SrYb3O4 [Pm-3m] by r²SCAN => formation energy -3.07 eV per atom
VCrBaF₇ [C2, no. 5] by r²SCAN => volume 13.2 Å³ per atom
Li10Mn2O7 [P-1] by GGA-PBE => density 2.67 g/cm³, energy above competing phases 68 meV/atom, cohesive energy 4.13 eV/atom
K2CSe3 [C2/c] by r²SCAN => density 2.95 g/cm³, energy above competing phases 324 meV/atom, cohesive energy 3.29 eV/atom
ZnCdOsY₆ [Immm, no. 71] by r²SCAN => density 6.16 g/cm³, energy above competing phases 36 meV/atom, cohesive energy 4.19 eV/atom, states at Fermi level 0.97 per eV per atom
PtC₂O₂Cl₂ [Cmcm, no. 63] by r2SCAN+D4 => lowest optical vibration at Γ 25 cm⁻¹, highest vibration at Γ, with the longitudinal shift 2217 cm⁻¹
NbOsK₂O₆ [P6₃mc, no. 186] by r²SCAN => density 5.45 g/cm³, energy above competing phases 72 meV/atom, cohesive energy 5.39 eV/atom
ThIr2Si2 [I4/mmm], temperature: 1600 by PET-MAD => mean linear thermal expansion from 300 K to 1600 K in dynamics under a universal potential 8.8 10⁻⁶/K, largest less least expansion among the cell's axes, from 300 K to 1600 K, in dynamics under a universal potential 3.6 10⁻⁶/K
Sc₃Au₂F₁₅ [P1̄, no. 2] by r2SCAN+rVV10 => formation energy -2.98 eV per atom
NiHf2Te4 [Pm] by r2SCAN+rVV10 => volume 27.9 Å³ per atom
Sc₂BiCsSe₆ [Cm, no. 8] by HSE06+D3 => net magnetic moment 0.00 μB per atom
LiCuAuGe [F-43m] by a learned potential, on a structure that the potential relaxed and DFT didn't => volume by a learned potential, on a structure that it relaxed and DFT didn't 14.03 Å³ per atom, formation energy by a learned potential, on a structure that it relaxed and DFT didn't -0.216 eV per atom, energy above rivals by a learned potential, on a structure that it relaxed and DFT didn't 48 meV per atom
PdRbCs₆Te₂ [C2, no. 5] by GGA-PBE => net magnetic moment 0.00 μB per atom
Na2MgAl10O17 [R3m] by r2SCAN+rVV10 => formation energy -3.20 eV per atom
Cu₂AsP₃ [P1̄, no. 2] by r²SCAN => density 4.87 g/cm³, energy above competing phases 32 meV/atom, cohesive energy 3.57 eV/atom
ScAgCs₂F₆ [P4/mmm, no. 123] by HSE => calculated least direct gap 5.69 eV
Co₆Mn₃Ge₂Te [Immm, no. 71] by r²SCAN => net magnetic moment 1.42 μB per atom
Tl4SiS4 [Cc] by GGA-PBE => density 5.93 g/cm³, energy above competing phases -23 meV/atom, cohesive energy 3.30 eV/atom [observed: Tl4SiS4 (monoclinic): density 6.59 g/cm³ (calculated from lattice parameters, X-ray)]
TaCsN₂ [I4̄2d, no. 122] by r2SCANh => calculated least direct gap 3.27 eV, calculated band gap with spin-orbit coupling 3.15 eV, density 6.70 g/cm³, energy above competing phases -248 meV/atom [observed: TaCsN2 (Fd-3m): band gap 2.2 eV (powder, diffuse reflectance)]
rubidium auride (RbAu) [Pm3̄n, no. 223] by GGA-PBE => formation energy -0.15 eV per atom
MnCsP [P4/nmm, no. 129] by r²SCAN => volume 37.6 Å³ per atom
RuLiCs₂O₄ [Cmc2₁, no. 36] by r²SCAN => calculated least direct gap 0.66 eV
CoCdF₆ [R3̄, no. 148] by r2SCAN+U => density 4.74 g/cm³, energy above competing phases -35 meV/atom
Zn₄RbAs₃ [P4/mmm, no. 123] by r2SCAN+rVV10 => density 5.42 g/cm³, cohesive energy 2.48 eV/atom
CoTa₄ [P2₁3, no. 198] by GGA-PBE => volume 16.9 Å³ per atom
lead metastannate (PbSnO₃) [P3̄1m, no. 162] by r²SCAN => density 5.24 g/cm³, energy above competing phases 32 meV/atom, cohesive energy 4.53 eV/atom [observed: PbSnO3 (phase not stated): density 8.1 g/cm³]
KMoO₆As [C2/c, no. 15] by HSE => calculated band gap 4.49 eV
AlLuCl₆ [R3, no. 146] by DD-r2SCANH with spin-orbit coupling => excess of the least direct gap over the band gap by DD-r2SCANH 0.10 eV
SnNiYH [Pnma, no. 62] by GGA-PBE => formation energy -0.64 eV per atom
GdCs₅S₄ [I4̄, no. 82] by GGA-PBE => density 3.64 g/cm³, energy above competing phases 33 meV/atom, cohesive energy 3.27 eV/atom
LiVMoCl6 [Fdd2] by GGA-PBE => largest atomic moment 2.25 μB, magnetisation 0.00 T
Fe₂Sr₃O₅I₂ [I4/mmm, no. 139] by r2SCAN+U => net magnetic moment 0.00 μB per atom